Computed values

Within DFT (r2SCAN), monoclinic CdMgCu$_{2}$O$_{4}$ [C2/m] is found to have a calculated least direct gap of 1.26 eV.
trigonal Cs$_{2}$O [P$\bar{3}$m1] was studied in r2SCAN+rVV10, where its calculated least direct gap equals 2.03 eV. In the lab, Cs2O (R-3m) shows a smallest direct gap of 2.2 eV (powder, 4.2 K, optical absorption).
Within hybrid DFT (HSE06), cubic MgPo [Fm$\bar{3}$m] is found to have a calculated least direct gap of 1.20 eV.
Within r2SCAN+rVV10, trigonal Al$_{2}$Te$_{3}$ [P3m1] is found to have a calculated least direct gap of 1.32 eV. Measurements on Al2Te3 (wurtzite, P63mc) find an optical gap of 2.2 eV (300 K).
Within hybrid DFT (HSE06), Li2BeGeO4 [C2221] is found to have a calculated least direct gap of 6.38 eV.
Within DFT (r2SCAN), Ag2GaBO4 [P-1] is found to have a calculated least direct gap of 1.41 eV.
Within r2SCANh, monoclinic Pb$_{3}$P$_{2}$O$_{8}$ [C2/c] is found to have a calculated least direct gap of 4.91 eV, a density of 6.59 g/cm³ and an energy above competing phases of 18 meV/atom. Experiment gives Pb3P2O8 (C2/c) a density of 7.45 g/cm³.
CoWO3(SeO4) [Pmn2_1, #31] was studied in r2SCAN+U+rVV10, where its calculated least direct gap equals 3.09 eV.
orthorhombic V$_{2}$O$_{5}$ [Imm2] was studied in hybrid DFT (HSE06), where its calculated least direct gap equals 2.40 eV. As measured, V2O5 (Pmmn) has a smallest direct gap of 2.3 eV (powder, diffuse reflectance).
Within hybrid DFT (HSE06), B6P [Cmcm] is found to have a calculated least direct gap of 4.01 eV.
Within hybrid DFT (HSE06), hexagonal WZnN$_{2}$ [P6$_{3}$/mmc] is found to have a calculated least direct gap of 2.39 eV.
orthorhombic AlKSiSe$_{4}$ [I222] was studied in hybrid DFT (HSE06), where its calculated least direct gap equals 3.36 eV.
Within DFT (r2SCAN), tetragonal NbCu$_{2}$LiS$_{4}$ [I$\bar{4}$] is found to have a calculated least direct gap of 1.29 eV.
Within r2SCAN+rVV10, trigonal Ge$_{2}$BN$_{3}$Cl$_{2}$ [P321] (nonmagnetic calculation) is found to have a calculated least direct gap of 4.61 eV.
triclinic NiCO$_{3}$·5H$_{2}$O [P$\bar{1}$] was studied in hybrid DFT (HSE06), where its calculated least direct gap equals 5.53 eV.
Within r2SCAN+rVV10, monoclinic VBiSiO$_{6}$ [P2$_{1}$/c] is found to have a calculated least direct gap of 2.82 eV.
rhombohedral HfMg$_{4}$N$_{4}$ [R$\bar{3}$m] was studied in DFT (r2SCAN), where its calculated least direct gap equals 3.01 eV.
Mn2(CN2)S2 [C2/m] was studied in hybrid DFT (HSE06), where its calculated least direct gap equals 1.57 eV.
Bi2CuCoO6 [P1] was studied in HSE06+D3, where its calculated least direct gap equals 2.15 eV and its density equals 8.59 g/cm³.
tetragonal CuLaSiTe$_{4}$ [P$\bar{4}$2m] (nonmagnetic calculation) was studied in r2SCAN+rVV10, where its calculated least direct gap equals 0.11 eV.
Within hybrid DFT (HSE06), chalcopyrite CdSiAs$_{2}$ is found to have a calculated least direct gap of 1.44 eV and a calculated band gap with spin-orbit coupling of 1.39 eV. Experimentally, CdSiAs2 (I-42d) has a band gap of 1.6 eV (chalcopyrite, 298 K) and a band gap of 1.55 eV.
Within DFT (r2SCAN), hexagonal CaCO$_{3}$ [P6$_{3}$/mmc] is found to have a calculated least direct gap of 4.08 eV.
Within hybrid DFT (HSE06), rhombohedral Na$_{3}$VO$_{4}$·3H$_{2}$O [R3] is found to have a calculated least direct gap of 5.73 eV.
tetragonal Cs$_{2}$MnGaO$_{8}$H$_{4}$ [I$\bar{4}$] was studied in hybrid DFT (HSE06), where its calculated least direct gap equals 2.52 eV and its calculated band gap with spin-orbit coupling equals 2.49 eV.